Simulation summary

CuSO4·5H2O in P-1 | HSE | spin magnetic moment μS on the copper atom 0.81 Bohr magnetons
BaCuB₂O₅ in C2, No. 5 | RPBE | spin magnetic moment μS on the copper atom 0.60 Bohr magnetons
monoclinic copper difluoride | GGA-PBEsol | spin magnetic moment μS on the copper atom 0.59 Bohr magnetons [experiment: ordered moment 0.75 μB (for Cu, at 1.9 K, by neutron diffraction, on a powder)]
Cs₂CuCl₄ (caesium tetrachlorocuprate) in Pnma, No. 62 | revTPSS | spin magnetic moment μS on the copper atom 0.54 Bohr magnetons
T′-phase neodymium copper oxide | vdW-DF3-opt2 (remark: 4f moments left out) | spin magnetic moment μS on the copper atom 0.05 Bohr magnetons [experiment: ordered moment 0.46 μB (for Cu, at a low temperature, by neutron scattering)]
chalcocyanite (cupric sulfate) | rev-vdW-DF2 | spin magnetic moment μS on the copper atom 0.56 Bohr magnetons [experiment: ordered moment 0.83 μB (for Cu, 4.2 K)]
BaY₂CuO₅ (Y-211) in Pnma, No. 62 | B3LYP | spin magnetic moment μS on the copper atom 0.67 Bohr magnetons [experiment: ordered moment 0.55 μB (orthorhombic Pnma, for Cu, neutron diffraction)]
Tl-2212 (TBCCO-2212) | vdW-DF-cx | spin magnetic moment μS on the copper atom 0.00 Bohr magnetons
BaDy2CuO5 in Pnma | revPBE+D3 (remark: 4f moments left out) | spin magnetic moment μS on the copper atom 0.55 Bohr magnetons
green phase BaSm₂CuO₅ | GGA-PBE (remark: 4f moments left out) | spin magnetic moment μS on the copper atom 0.54 Bohr magnetons
CaCuP₂O₇ in P2₁/c, No. 14 | RPBE | spin magnetic moment μS on the copper atom 0.65 Bohr magnetons
copper(II) aluminate spinel | LAK | spin magnetic moment μS on the copper atom 0.73 Bohr magnetons